PbC3O8 (Cmmm, No. 65)
functional: MACE-MPA-0 (machine-learned potential)
ΔH_f: -0.09 eV/atom

NbFeB (P-62m)
functional: PET-OMat-S (machine-learned potential)
ΔH_f: -0.54 eV/atom

CdZnO2 (P4mm, No. 99)
functional: DFT (LDA)
ΔH_f: -1.14 eV/atom

VNbAs2Cl2 (P2/m)
functional: DFT-PBEsol
ΔH_f: -0.65 eV/atom

SnCdO2 (P21/m, No. 11)
functional: DFT-PBE
remark: doubtful: it includes the strain energy of another functional's geometry
ΔH_f: -1.09 eV/atom

GaAlAs2 (Cm, No. 8)
functional: DFT-r2SCAN
ΔH_f: -0.53 eV/atom

LaB6 (Pm-3m, No. 221)
functional: DFT-PBEsol
ΔH_f: -0.56 eV/atom
experiment: formation enthalpy = -400 kJ/mol (cubic hexaboride)

TiAl (Pnma)
functional: PW91
ΔH_f: -0.39 eV/atom
experiment: TiAl (P4/mmm): formation enthalpy = -80.2 kJ/mol, or -0.4156 eV/atom